First-principles data

Within r²SCAN, triclinic MgGa₂TeSe₃ in #1 is found to have a calculated band gap of 2.19 eV.

Y2O3 in Pbcn (at 5 GPa) was studied in HSE06, where its calculated band gap equals 6.03 eV. As measured, Y2O3 (cubic, Ia-3) at ambient pressure has a band gap of 5.6 eV.

AlInP2 in Pmn21 was studied in MVS, where its calculated band gap equals 2.21 eV. Experimentally, Al0.5In0.5P (alloy, F-43m) has a smallest direct gap of 2.69 eV (film, 5 K).

monoclinic RbCdIrBr₄Cl₂ in #5 was studied in HSE06, where its calculated band gap equals 3.35 eV.

tetragonal Mg₅ZnO₆ in #115 was studied in HSE06, where its calculated band gap equals 4.02 eV.

Within HSE06, tetragonal RbLiSe in #129 is found to have a calculated band gap of 3.28 eV.

Within HSE06, monoclinic K₂CaIBr₃ in #8 is found to have a calculated band gap of 4.60 eV.

Within r2SCAN+rVV10, monoclinic ScBr₂I in #12 (P = 2 GPa) is found to have a calculated band gap of 2.00 eV.

Within HSE06, monoclinic CdBr₃ in #5 is found to have a calculated band gap of 3.46 eV.

Within GGA-PBEsol, monoclinic Mg₆Hf₂ZrIn₃ in #12 (P = 2 GPa) is found to have a calculated band gap of 0.00 eV.

Within HSE06, monoclinic Cs₂Mg₂Au₂SeS₃ in #8 is found to have a calculated band gap of 3.09 eV.

SrPtCu in P-6m2 was studied in HSE06, where its calculated band gap equals 0.00 eV.

Within r²SCAN, ScZrNi4Al2 in P-6m2 is found to have a calculated band gap of 0.00 eV.

Within optPBE-vdW, tetragonal Zn₂GaPN₄ in #82 (+1% (001) biaxial strain) is found to have a calculated band gap of 2.19 eV.

Within TASK, orthorhombic zinc metasilicate in #72 is found to have a calculated band gap of 5.80 eV.

Within TM, rhombohedral Si₄GeSn₃ in #160 is found to have a calculated band gap of 0.00 eV.

Within HSE06, TaW2Mo in Immm (at 16 GPa) is found to have a calculated band gap of 0.00 eV.

rhombohedral Mg₂In₂O₅ in #160 was studied in sX-LDA, where its calculated band gap equals 2.63 eV.

Within HISS, trigonal Ga₂AlPSb₂ in #156 (-1% (101̄0) biaxial strain) (remark: doubtful) is found to have a calculated band gap of 0.40 eV.

orthorhombic Hg₄MgSe₂Te₃ in #44 was studied in HSE06, where its calculated band gap equals 0.28 eV.

tetragonal PTO in #99 (-2% [100] uniaxial strain) was studied in GGA-PBEsol, where its calculated band gap equals 1.72 eV.

rhombohedral Ni₅AuSn₆ in #148 was studied in HSE06, where its calculated band gap equals 0.00 eV.

Sc4AsSb3 in Cmmm was studied in HSE06, where its calculated band gap equals 0.00 eV.

Within HSE12s, monoclinic cobalt monosilicide in #14 is found to have a calculated band gap of 0.00 eV.

orthorhombic PbCd₃Se₃Te in #25 (+1.5% (010) biaxial strain) was studied in optPBE-vdW, where its calculated band gap equals 1.14 eV.

Within r²SCAN, trigonal HgCd₂Zn₃Te₆ in #156 is found to have a calculated band gap of 0.79 eV.

Within HSE06+D3(BJ), hexagonal GeSiC₂ in #187 (+0.5% [11̄00] uniaxial strain) is found to have a calculated band gap of 2.27 eV.

rhombohedral AcKSe₂ in #166 (with the lattice vectors of AcTlSe₂) was studied in PBE0-1/3, where its calculated band gap equals 4.56 eV.

Within LDA, triclinic HfS₂BrCl in #1 is found to have a calculated band gap of 1.49 eV.

monoclinic AgSeO₃ in #11 (with the lattice vectors of AgTeO₃) was studied in HSEsol, where its calculated band gap equals 2.17 eV.

Within r2SCAN+D3(BJ)-ATM, tetragonal La₃O₄I in #123 is found to have a calculated band gap of 3.30 eV.

monoclinic LuScO₄ in #8 was studied in TM, where its calculated band gap equals 3.64 eV.